First-principles data

## Al₂ZrO₅ (space group Cmcm), strained +3.38% in shear between [100] and [001]
GGA-PBE results
computed band gap: 4.88 eV

## YLuGa₂O₆ (space group I4̄2m)
HSE06@PBE results
computed band gap: 5.42 eV

## 21R-SiC (space group R3m), under biaxial strain of +0.8% in the (0001) plane
PET-OMat-S (machine-learned potential) results
volume: 10.6 Å^3/atom
measured: unstrained SiC (P3m1): volume 10.33 Å³/atom (diffraction)

## ZrZnP (space group P6̄2m), -1.2% axial strain in the [0001] direction
GGA-PBE results
computed band gap: 0.00 eV

## GaBSb₂ (space group P3m1)
r2SCAN meta-GGA results
mean density of states in a window of roughly ±0.2 eV centred on E_F: 0.057 states/eV per atom

## CdSiCS (space group P3m1), [0001] axis strained by -1.5%, remaining dimensions unchanged
GW (G0W0@PBEsol) results
computed band gap: 1.62 eV

## Ga₂Ir (space group P4/mmm)
GGA-PBE results
volume: 17.9 Å^3/atom
measured: Ga2Ir (Cmcm): volume 15.32 Å³/atom (diffraction)

## WMoO6 (space group P4/mmm), at 3 GPa
GGA-PBE results
lowest q = 0 optical phonon frequency ν_opt (minus sign if imaginary): -402.9 cm-1

## CaCu5-type LaCu₅ (space group P6/mmm)
GGA-PBEsol results
volume: 15.2 Å^3/atom

## In₇BAs₈ (space group Pmm2)
GGA-PBE results
remark: doubtful: it includes the strain energy of another functional's geometry
E_f: -0.10 eV/atom

## CdV₂B₂O₇ (space group R3̄c)
PBE+U results
E_f: -2.43 eV/atom

## Cs₂AgSbCl₆ double perovskite, under biaxial strain of -1.5% in the (001) plane
GGA-PBEsol results
crystal density: 4.055 g/cm^3
⟨d_NN⟩: 2.819 Å
shortest Cl–neighbor distance in the first coordination shell: 2.584 Å
maximum first-shell Cl–neighbour separation r_max: 2.711 Å
strain perpendicular to the (001) plane: 1.341 %

## ScBN₂ (space group P3m1)
PBE0 results
computed band gap: 3.99 eV

## ZrTe₂ (space group P3̄m1)
PBE+D3(BJ) results
volume: 28.1 Å^3/atom

## Al2PAs (space group P-4m2)
AM05 results
E_f: -0.46 eV/atom

## SrMgFeH₆ (space group F4̄3m)
WC results
remark: doubtful
harmonic mean of the directional hole effective masses: 7.464 m0

## In₂GaSb₃ (space group Imm2)
r2SCAN meta-GGA results
E_f: -0.23 eV/atom

## Al₂SbAs (space group P4̄m2), at 4 GPa
HSE06 hybrid DFT results
computed band gap: 1.31 eV

## cubic TiO₂ (space group Fm3̄m)
GGA-PBE results
bulk elastic modulus: 247 GPa
measured: TiO2 (rutile, P42/mnm): bulk modulus 215.5 GPa (adiabatic, ultrasonic)

## CoRh₂Ni₃Al₆ (space group Pmm2)
GGA-PBEsol results
crystal density: 6.833 g/cm^3
⟨d_NN⟩: 2.495 Å
lattice parameter along the a axis: 2.869 Å
b-axis lattice constant: 5.741 Å
length of lattice vector c: 8.892 Å
average of the 14 shortest interatomic distances from the Co site: 2.652 Å

## Ru₂CoNi (space group P2/m)
SevenNet-l3i5 (machine-learned potential) results
bulk elastic modulus: 228 GPa

## HfTiC₂ (space group Cm)
r2SCAN meta-GGA results
average of the 6 shortest interatomic distances from the Ti site: 2.232 Å

## Pt₂PdNiSi₄ (space group Pm), at 12 GPa
GGA-PBE results
volume: 13.7 Å^3/atom

## Sn₉Pb₃O₁₆ (space group C222)
GGA-PBEsol results
volume: 17.4 Å^3/atom

## Nb₂RuC (space group P6₃/mmc)
PET-OMat-S (machine-learned potential) results
bulk elastic modulus: 232 GPa

## Li₂FeCl₄ (space group Cmmm)
PET-OMat-S (machine-learned potential) results
Hill-averaged shear modulus G_H: 12.89 GPa
isotropic Young's modulus in the Voigt–Reuss–Hill (VRH) scheme: 32.67 GPa

## InGaSe₃ (space group C2/m)
HSE06@PBE results
computed minimum direct energy gap: 1.884 eV

## ZrCoSi₂ (space group Pmn2₁)
GGA-PBE results
E_f: -0.66 eV/atom

## GaAlNP (space group P-6m2)
PET-OMAD-S (machine-learned potential) results
lowest q = 0 optical phonon frequency ν_opt (minus sign if imaginary): -362.3 cm-1

## MgPdF₄ (space group Cmmm)
MACE-MPA-0 (machine-learned potential) results
Hill-averaged shear modulus G_H: 31.53 GPa
isotropic Young's modulus in the Voigt–Reuss–Hill (VRH) scheme: 84.79 GPa

## InGaS₂, 2D sheet, biaxial in-plane strain ε = +0.5%
MACE-MPA-0 (machine-learned potential) results
remark: without LO-TO splitting
highest Γ-point phonon frequency: 297 cm-1

## MgCdZn₆O₈ (space group Cm), under biaxial strain of +1% in the (001) plane
DFT-LDA results
effective mass of electrons: 0.16 m0